Computed values

| formula | symmetry | system | functional | remark | result | lab value |
|---|---|---|---|---|---|---|
| ZrCuSi | P-6m2 | - | DFT-r2SCAN | doubtful: two programs disagree under PBEsol | Drude plasma energy ħω_p averaged over directions 4.681 eV; Drude ħω_p (ab-plane component) 4.835 eV | - |
| Mn2AlGe | I4mm | - | optPBE-vdW | - | mean atomic volume 13.7 Å3/atom | - |
| In2Al2NP3 | Amm2 | - | GFN1-xTB (tight binding) | - | mean atomic volume 21.4 Å3/atom | - |
| Heusler TaCo2Al | - | (001)-plane biaxial strain: -1.5% | r2SCAN+rVV10 | - | mean atomic volume 12.7 Å3/atom | - |
| AgAlO2 | P63/mmc | - | DFT-r2SCAN | - | ΔEf -2.23 eV atom⁻¹ | - |
| ordered Ba0.5Sr0.5Cd2InGa | Amm2 | - | DFT-PBEsol | without LO-TO splitting | maximum zone-center phonon frequency (no LO-TO splitting) 191 cm-1 | - |
| RuIr2 | P-3m1 | - | DFT-PBEsol | - | mean atomic volume 13.8 Å3/atom | - |
| ordered Cd0.5Zn0.5S0.5Se0.5 | R3m | uniaxial [0001] strain of -3% | DFT-HSE06 | - | calculated minimum vertical band gap 1.782 eV | Cd0.5Zn0.5S0.5Se0.5 (wurtzite, P63mc): band gap 2.45 eV (film, 300 K, optical transmission) |
| Zr4RuCu | Cmmm | -0.5% biaxial strain in the (100) plane | DFT-PBEsol | - | calculated bandgap energy 0.00 eV | - |
| BaSbH | R3m | - | DFT-PBEsol | - | Hill-averaged shear modulus GH 14.00 GPa; Young's modulus (Voigt–Reuss–Hill average) 35.79 GPa; elastic stiffness constant C11 49.79 GPa; elastic stiffness constant C12 15.54 GPa; elastic stiffness constant C13 19.81 GPa | - |
| La5SbP4 | Immm | - | DFT-r2SCAN | - | electronic density of states near the Fermi level (within about 0.2 eV) 0.064 states/eV per atom | - |
| GePbCSn | P-4m2 | - | DFT-PBEsol | - | mean atomic volume 23.0 Å3/atom | - |
| Ga4BSb5 | Imm2 | - | DFT-HSE06 | - | calculated bandgap energy 0.67 eV | - |
| Mo3Cu | Cmmm | - | DFT-r2SCAN | without LO-TO splitting | maximum zone-center phonon frequency (no LO-TO splitting) 266 cm-1 | - |
| LuCuAl | P6_3/mmc | - | PET-OMAD-S (machine-learned potential) | - | ΔEf -0.36 eV atom⁻¹ | - |
| Fe3AlSi2 | P4/mmm | - | DFT-HSE06 | - | electronic density of states near the Fermi level (within about 0.4 eV) 0.193 states/eV per atom | - |